formula & space group & system & theory & remark & result & experimental value \\
\hline
C10H8N2 & No. 14 & - & HSE06+D3 & - & volume 10.5 Å³ per atom & volume = 10.67 Å³/atom (100 K, diffraction) \\
TiW6Al & No. 166 & - & DFT-HSE06 & - & energy of formation 0.05 eV per atom & - \\
NaBaSrO6At & F-43m & - & PET-MAD-S 1.6 (machine-learned potential) & - & volume 14.8 Å³ per atom & - \\
Mn2Fe3Pt2Ni & No. 25 & at 9 GPa & DFT-r2SCAN & not the ground state & longest distance from Fe to its first shell of neighbours 2.781 Å; change in volume -5.145 % & - \\